Simulation summary

Formula	Symmetry	Case	expt.	Method	Remark	Vacuum work function [eV]
W2Mo	P-3m1	(10-10) face, 3.8-Å-thick slab	-	DFT (PBE)	-	4.3
GaAlO3	R3m	sheet, 2 layers	-	DFT-LDA	doubtful	4.7
WP	P-6m2	(11-20) face, 8.0-Å-thick slab	-	DFT (PBEsol)	-	4.7
orthorhombic OsB2	Pmmn	(100) surface, 4.3 Å film	-	DFT (PBE)	-	5.0
D022-TiGa3	I4/mmm	(100) face, 9.5-Å-thick slab	-	DFT (PBEsol)	-	4.4
PtNi2	-	(110) film, about 8 Å thick ({100} on the underlying cubic axes), with Fe for the outermost Pt	-	DFT (PBEsol)	-	4.8
LiAu3	-	(111) film, about 9 Å thick, with Pd for the outermost Au	-	DFT (PBEsol)	-	4.7
SiWO4	Cmmm	(100) surface, 9.5 Å film	-	DFT (PBEsol)	-	5.3
ZrTiSi2	P21/m	(010) face, 5.6-Å-thick slab	-	DFT (PBEsol)	-	4.0
NbWSe4	Cm	isolated sheet, thickness of 3 layers	-	DFT-LDA	-	5.7
Ti2MoAl	Fm-3m	(110) face, 6.7-Å-thick slab	-	DFT (PBEsol)	-	4.5
ZrCuSiAs	P4/nmm	(100) face, 3.6-Å-thick slab	-	DFT (r2SCAN)	-	4.8
LiZn3	P63/mmc	(0001) surface, 4.3 Å film	-	DFT (PBEsol)	-	3.8
Mn2GaSi	Pmn21	(100) face, 7.7-Å-thick slab	-	DFT (PBE)	-	4.5
Pt2Sn3	P63/mmc	(0001) surface, 13.0 Å film	-	DFT (PBEsol)	-	3.9
W5Mo	Cmmm	(010) face, 9.0-Å-thick slab	-	DFT (PBEsol)	-	4.9
orthorhombic RuB2	-	(100) face, 5.7-Å-thick slab	-	DFT (r2SCAN)	-	5.1
ZrC	-	(110)-oriented film, thickness t ≈ 8 Å	-	r2SCAN+SOC	-	3.5
PtGe2	-	(100)-oriented film, thickness t ≈ 12 Å	-	rev-vdW-DF2	-	4.9
W4Mo	-	(100) film, about 13 Å thick ({211} on the underlying cubic axes), with Co for the outermost W	-	DFT (PBEsol)	-	5.0
NiPt	-	(110)-oriented film, around 8 Å thick, {100} surface in the parent cubic setting	-	DFT (PBEsol)	-	5.4
AuCd3	Pm-3m	(111) face, 7.4-Å-thick slab	-	DFT (PBEsol)	-	4.4
CoAg	P-6m2	(11-20) face, 6.7-Å-thick slab	-	DFT (PBEsol)	-	4.4
hcp Ni	P63/mmc	(0001) face, 6.1-Å-thick slab	Ni (Fm-3m): work function = 5.35 eV	DFT (PBE)	-	5.1
WMoSi4	C2/m	(100) face, 15.7-Å-thick slab	-	DFT (PBE)	-	4.5
CaF2-type CoSi2	-	(111) face, 12.3-Å-thick slab	CoSi2 (Fm-3m): work function = 4.77 eV (photoemission in ultrahigh vacuum)	DFT (PBEsol)	-	5.1
Ca3Sr	Pm-3m	(111) surface, 12.9 Å film	-	DFT (PBEsol)	-	2.9
nickeline (NiAs)	P63/mmc	(11-20) face, 7.3-Å-thick slab	-	DFT (PBE)	-	4.9
NbMo5	Cmmm	(010) face, 4.5-Å-thick slab	-	DFT (PBEsol)	-	4.5
Ag3Zn	C2/m	(010) face, 8.5-Å-thick slab	-	DFT (PBE)	-	4.2
SrPd2As2	I4/mmm	(100) face, 8.7-Å-thick slab	-	DFT (PBEsol)	-	4.0
Pt3SSe5	P31m	sheet, 3 layers	-	PBE+D3(BJ)	doubtful	4.9